First-principles data

Crystal, Space group, Case, Functional, Result, experiment
TiNbInC, "P6̄m2, #187", -, PBE, density of states N(E) averaged over approximately EF ± 0.2 eV 0.374 states/eV per atom; isotropic shear modulus μ (Hill approximation) 91.49 GPa; Young's modulus (Voigt–Reuss–Hill average) 227.0 GPa; C11 270.1 GPa; C12 96.02 GPa; C13 82.65 GPa, -
WSSe, R3m, "sheet, 2 layers", LDA, calculated bandgap energy 1.09 eV, "WSSe (R3m): optical gap 1.77 eV (film, 1 layer, 295 K, micro-photoluminescence peak)"
CoNiAl₂, "P4/mmm, #123", -, LDA, density of states N(E) averaged over approximately EF ± 0.2 eV 0.522 states/eV per atom; mean carrier speed at the Fermi energy 4.361 10⁵ m/s; spin polarization ratio near the Fermi energy 12.45 %; maximum atom-resolved spin moment 0.461 Bohr magnetons, -
HfTi2Nb3CN5, Cm, -, MACE-MPA-0 (machine-learned potential), formation energy per atom -1.31 eV/atom, -
(001)-oriented CrB-type nickel monoboride surface, -, 8.9 Å film, PBEsol, work function Φ 5.31 eV, -
Sc3InAlN5, R3m, "neutral N vacancy (site 5 of 5), 30-atom cell", PBE, average outward displacement of the defect's nearest neighbors 0.104 Å; maximum displacement of a host atom from its unrelaxed position 0.134 Å, -
MoSe2, -, "P substituting for Se in a sheet, 7.14% P", PBE, valence band maximum below the vacuum level 5.23 eV, -
ZnPS3, C2/m, -, HSE06, calculated bandgap energy 3.15 eV, band gap 3.3 eV (optical absorption)